Task: estimate the WC result for a Ge dopant on an Al site (next to 2 Al, 4 B and 8 Ru) in Al3B2Ru4 (P4/mmm) (1-in-12 replacement).
Answer: D(E) averaged from about 0.4 eV below to about 0.4 eV above E_F 0.273 states/eV per atom

Task: estimate the PBEsol result for Al17B36Zr (R-3m).
Answer: D(E) averaged from about 0.4 eV below to about 0.4 eV above E_F 0.115 states/eV per atom

Q: What does HSE06 give for neutral Ru on the Ti site (next to 4 Mo and 4 Ru) in MoRu3Ti4 (P4/mmm) (32-atom host supercell)?
A: The D(E) averaged from about 0.4 eV below to about 0.4 eV above E_F is 0.355 states/eV per atom.

Q: What does PBEsol give for Ag4BiSb (F-43m)?
A: The D(E) averaged from about 0.4 eV below to about 0.4 eV above E_F is 0.360 states/eV per atom.

Task: estimate the r²SCAN result for Ta3B2 (P4/mbm).
Answer: D(E) averaged from about 0.4 eV below to about 0.4 eV above E_F 0.262 states/eV per atom

Task: estimate the BLYP result for ordered In0.5Al0.5P0.5Sb0.5 (P3m1).
Answer: D(E) averaged from about 0.4 eV below to about 0.4 eV above E_F 0.109 states/eV per atom

Task: estimate the r²SCAN result for BaCu3O5Sr (Amm2).
Answer: D(E) averaged from about 0.4 eV below to about 0.4 eV above E_F 0.263 states/eV per atom and alloy formation enthalpy from the Cmmm parent compounds Sr2Cu3O5 and Ba2Cu3O5 13.93 meV/atom

Q: What does HSE06 give for neutral Ni on the Al site in AlCu2Ni3 (P-3) (36-atom host supercell)?
A: The D(E) averaged from about 0.4 eV below to about 0.4 eV above E_F is 0.273 states/eV per atom, the spin polarization around the Fermi energy is -30.69 %, the total magnetic moment per cell is 8.238 μ_B and the maximum atom-resolved spin moment is 1.094 μ_B.

Q: What does r2SCAN+SOC give for Ir substituting for Co (site 3 of 3) in Co3PtAl4 (P4/mmm) (1 in 12)?
A: The D(E) averaged from about 0.4 eV below to about 0.4 eV above E_F is 0.420 states/eV per atom.

Q: What does HSEsol give for a neutral Ga vacancy in GaNi4Zn3 (Pmma) (32-atom host supercell)?
A: The D(E) averaged from about 0.4 eV below to about 0.4 eV above E_F is 0.313 states/eV per atom.

Task: estimate the r²SCAN result for Au substituting for Pd (next to 7 Mg, 6 Pd and 1 Sn) in Mg5Pd6Sn (P2/m) (1 in 12).
Answer: D(E) averaged from about 0.4 eV below to about 0.4 eV above E_F 0.353 states/eV per atom

Q: What does LDA+SOC give for UAsTe (P4/nmm)?
A: The D(E) averaged from about 0.4 eV below to about 0.4 eV above E_F is 1.932 states/eV per atom, the maximum atom-resolved spin moment is 1.543 μ_B and the largest absolute orbital contribution to an atom's magnetic moment is 2.681 μ_B.
Measurements on UAsTe (I4/mmm) find an ordered moment of 1.59 μB (for U, 4.2 K, neutron powder diffraction).

Q: What does r2SCAN+SOC give for a Li dopant on a Zn site in CuIr3Zn4 (I4/mmm) (12.5% Li substitution)?
A: The D(E) averaged from about 0.4 eV below to about 0.4 eV above E_F is 0.489 states/eV per atom.

Q: What does HSE06 give for Cu2PdY3 (P4/mmm)?
A: The D(E) averaged from about 0.4 eV below to about 0.4 eV above E_F is 0.583 states/eV per atom.

Task: estimate the HSE06 result for CePd2Al7In (Cm).
Answer: D(E) averaged from about 0.4 eV below to about 0.4 eV above E_F 0.175 states/eV per atom, spin polarization around the Fermi energy -0.12 % and maximum atom-resolved spin moment 0.989 μ_B

Task: estimate the MS1 result for AuPd8Sn6 (R-3).
Answer: D(E) averaged from about 0.4 eV below to about 0.4 eV above E_F 0.380 states/eV per atom